DFT results

Q: What does PET-OMat-S (machine-learned potential) give for Mn2Fe2Co (C2/m)?
A: The E_form is 0.06 eV/atom.

Task: estimate the DFT (LDA) result for Al4Ni3 (C2/m) (remark: doubtful: it includes the strain energy of another functional's geometry).
Answer: E_form -0.43 eV/atom

Task: estimate the revPBE result for Co3NiB2 (Fmm2) (remark: doubtful: it includes the strain energy of another functional's geometry).
Answer: E_form -0.18 eV/atom

Q: What does DFT-PBEsol give for ordered In0.375Al0.375Ga0.25As (Pm) (remark: doubtful: it includes the strain energy of another functional's geometry)?
A: The E_form is -0.30 eV/atom.

Q: What does DFT-r2SCAN give for Sc2Se2Te (R-3m) (remark: doubtful: it includes the strain energy of another functional's geometry)?
A: The E_form is -1.73 eV/atom.

Task: estimate the PET-MAD-S 1.6 (machine-learned potential) result for Cd3F2Br2Cl2 (Fmmm).
Answer: E_form -1.52 eV/atom

Task: estimate the DFT-r2SCAN result for a nanosheet of Bi2GeTe4 (R3m) (1 layer) (remark: doubtful: it includes the strain energy of another functional's geometry).
Answer: E_form -0.17 eV/atom

Task: estimate the PET-OMAD-S (machine-learned potential) result for C3GeSi3Sn (Pm).
Answer: E_form 0.27 eV/atom

Q: What does PBE+D4 give for wurtzite cadmium(II) selenide?
A: The E_form is -0.55 eV/atom.
Measurements on it find a formation enthalpy of -141.9 kJ/mol, or -0.7353 eV/atom (α, 298.15 K, from vapour pressure at 813-1013 K, Knudsen effusion).

Q: What does DFT-PBEsol give for beta-trisilicon tetranitride (P63/m)?
A: The E_form is -1.26 eV/atom.
As measured, it has a formation enthalpy of -1.226 eV/atom (powder, 298.15 K, fluorine combustion calorimetry).

Task: estimate the DFT-PBEsol result for ordered Sc0.8Al0.2N (C2/m).
Answer: E_form -1.89 eV/atom

Task: estimate the PBE+D3(BJ) result for a nanosheet of ordered In0.5Ga0.5S (R3m) (1 layer).
Answer: E_form -0.58 eV/atom

Task: estimate the revPBE result for ordered Al0.25In0.75 (Pm-3m).
Answer: E_form 0.14 eV/atom

Q: What does optB86b-vdW give for GeSiSn (P3m1) (remark: doubtful: it includes the strain energy of another functional's geometry)?
A: The E_form is 0.12 eV/atom.

Q: What does DFT-r2SCAN give for ordered Hg0.5Zn0.5S (P63mc)?
A: The E_form is -0.57 eV/atom.

Task: estimate the DFT-r2SCAN result for AgMgY (P-62m).
Answer: E_form -0.12 eV/atom

Q: What does PET-OMat-S (machine-learned potential) give for CoScSi (Pnma)?
A: The E_form is -0.84 eV/atom.

Q: What does DFT-PBE give for ordered Sn0.5Ge0.25Si0.25O2 (Pmmm)?
A: The E_form is -1.77 eV/atom.

Q: What does rev-vdW-DF2 give for a nanosheet of GeSb2SeTe3 (R3m) (1 layer)?
A: The E_form is -0.07 eV/atom.

Q: What does PBEsol+D3 give for a sheet of AlB3N2P2 (Cm) (1 layer) (remark: doubtful: it includes the strain energy of another functional's geometry)?
A: The E_form is -0.36 eV/atom.

Q: What does PET-OMat-S (machine-learned potential) give for Ru2Rh (Cmcm)?
A: The E_form is 0.00 eV/atom.

Q: What does PW91 give for AgAu2CuSn2 (Immm) (remark: doubtful: it includes the strain energy of another functional's geometry)?
A: The E_form is -0.03 eV/atom.

Q: What does DFT-r2SCAN give for C5Ge2Si5 (Cm)?
A: The E_form is 0.54 eV/atom.

Task: estimate the revPBE result for L12 AuCu3.
Answer: E_form -0.03 eV/atom
Measurements on AuCu3 (Pm-3m) find a formation enthalpy of -26.8 kJ/mol (L12).

Task: estimate the DFT (LDA) result for CdPb4STe4 (R3m) (remark: doubtful: it includes the strain energy of another functional's geometry).
Answer: E_form -0.36 eV/atom

Task: estimate the WC result for MnO6Sr2Ti (P4/mmm) (remark: not the ground state; doubtful: it includes the strain energy of another functional's geometry).
Answer: E_form -2.79 eV/atom

Q: What does DFT-PBEsol give for N2TaV (P-6m2)?
A: The E_form is -1.33 eV/atom.

Task: estimate the DFT (LDA) result for a sheet of ZrPtS2Se2 (Pm) (1 layer) (remark: doubtful: it includes the strain energy of another functional's geometry).
Answer: E_form -0.86 eV/atom

Task: estimate the DFT-PBEsol result for ordered Sc0.5Al0.5N (C2/m).
Answer: E_form -1.60 eV/atom

Task: estimate the r2SCAN+D3(BJ) result for Mo3VS8 (Pmm2).
Answer: E_form -1.05 eV/atom

Q: What does rev-vdW-DF2 give for Ge2InSb2ScTe8 (R3m)?
A: The E_form is -0.33 eV/atom.

Task: estimate the r2SCAN+SOC result for ordered Ta0.5Nb0.5C (C2/m) (remark: doubtful: it includes the strain energy of another functional's geometry).
Answer: E_form -0.72 eV/atom